We ran SCAN on ordered OsSi0.75Ge0.25 (R3) (remark: doubtful: it includes the strain energy of another functional's geometry) and found that its ΔEf is -0.24 eV/atom.
In experiments on unstrained BN (3-layer polytype, R3m), the optical gap is 5.95 eV (8 K, micro-photoluminescence). We ran HSE06 on r-boron nitride (R3m) ((0001) plane strained biaxially by +1%) and found that its computed band-gap energy is 5.30 eV.
We ran r2SCAN on Zr6PtBiSb (P-6) and found that its ΔEf is -0.72 eV/atom.
When Li2SiS3 (Cc) is calculated with r2SCAN+D3(BJ), the electron effective mass is 0.47 m_0.
Measurements on CaAlTaO5 (C2/c) find a = 6.676, b = 8.955, c = 7.349 Å (powder X-ray diffraction, on the paper's own axes). When CaAlTaO5 (C2/c) is calculated with r2SCAN, the lattice constant a is 6.720 angstrom, the b lattice parameter is 8.938 angstrom, the unit-cell parameter c is 7.368 angstrom, the mass per unit volume is 5.406 g/cm³, the average nearest-neighbor distance ⟨dNN⟩ is 1.876 angstrom and the β angle of the conventional unit cell is 114.4 deg.
When FePt2Cu (P4/mmm) is calculated with HSE06, the ΔEf is -0.40 eV/atom.
We ran SCAN+rVV10 on Zr3SeS5 (R3) ((0001) plane strained biaxially by -1%) and found that its computed minimum direct band gap is 1.556 eV.
When Ag2GaBO4 (I-4) is calculated with LDA, the ΔEf is -1.59 eV/atom.
When Ta3Nb3CN2 (P3m1) is calculated with PBEsol, the resistivity ρ at 300 K is 21.8 μΩ cm.
We ran BEEF-vdW on ordered Sn0.5Ge0.5Se2 (C2/m) and found that its K0 is 20 GPa.
When Cu2CdGeS3Te (Cm) is calculated with r2SCAN, the harmonic mean of the directional hole effective masses is 0.331 m_0.
Measurements on unstrained MgCO3 (R-3c) find a highest zone-centre phonon of 1446 cm⁻¹ (single crystal, Raman). We ran PBEsol on magnesite (MgCO3) (R-3c) (-4.5% uniaxial strain along [1-100]) (remark: without LO-TO splitting) and found that its maximum zone-center phonon frequency (no LO-TO splitting) is 1469 cm-1.
We ran PBEsol on Mg4ZnHgO6 (C2/m) and found that its volume is 10.3 Å^3/atom.
When vanadium disulfide (VS2) (P63/mmc) is calculated with r2SCAN+D3(BJ), the DOS within ~0.4 eV of EF is 0.395 states/eV per atom, the spin polarization ratio near the Fermi energy is 1.14 % and the max. atomic spin moment ms is 0.954 μB.
When SrCaBi2O6 (R3) ((10-10) plane strained biaxially by -0.75%) is calculated with PBEsol, the volume is 15.0 Å^3/atom.
We ran optB88-vdW on Ti3NbC4 (R-3m) and found that its DOS within ~0.2 eV of EF is 0.262 states/eV per atom.
We ran HSE06 on Ag2Zn5Al (I4/mmm) and found that its computed band-gap energy is 0.00 eV.
We ran r2SCAN on Na2SnZrSe2S2 (P2/m) and found that its mass per unit volume is 4.218 g/cm³, its average nearest-neighbor distance ⟨dNN⟩ is 2.734 angstrom, its lattice constant a is 7.061 angstrom, its b lattice parameter is 3.967 angstrom, its unit-cell parameter c is 7.123 angstrom and its β angle of the conventional unit cell is 109.5 deg.
When LuGeNO2 (Imma) (on the lattice of LaGeNO2) is calculated with BLYP, the computed minimum direct band gap is 0.754 eV.
We ran RPA@r2SCAN on Mo3Cr (Immm) and found that its ΔEf is 0.07 eV/atom.
We ran WC on ScInTe2 (R-3m) and found that its DOS within ~0.2 eV of EF is 0.235 states/eV per atom and its average Fermi velocity is 2.628 10⁵ m/s.
When Y2Si (Cmcm) is calculated with LDA, the computed band-gap energy is 0.00 eV.
When Ba4Cd2Sb3P (Cm) (on the lattice of Ba4Zn2Sb3P) is calculated with PET-MAD-S 1.6 (machine-learned potential) (remark: without LO-TO splitting), the maximum zone-center phonon frequency (no LO-TO splitting) is 247 cm-1.
When CdSn4S5 (I4) is calculated with SevenNet-l3i5 (machine-learned potential) (remark: without LO-TO splitting), the maximum zone-center phonon frequency (no LO-TO splitting) is 213 cm-1.